First-principles data

We ran a learned potential, at 300 K with vibrations, on a structure that the potential relaxed and DFT didn't on zinc-blende AlAs and found that its MLIP atomic volume at 300 K with phonon contributions is 22.69 Å3/atom. Measurements on it find a volume of 22.67 Å³/atom (diffraction).